Computed values

formula & symmetry & case & functional & calculated VBM–CBM gap [eV] & measured \\
\hline
rutile germanium(IV) oxide & - & uniaxial [001] strain of -1% & PBEsol & 1.7 & unstrained GeO2 (rutile, P42/mnm): band gap 4.6 eV (single crystal, spectroscopic ellipsometry) \\
monoclinic CaClI & C2/m & uniaxial [001] strain of +3% & PBEsol+D3(BJ) & 4.1 & - \\
monoclinic ordered Ga0.25Al0.75P0.75Sb0.25 & Cm & - & HISS & 1.4 & - \\
trigonal ordered Sn0.6Ge0.4S2 & P-3m1 & - & DSH & 1.8 & - \\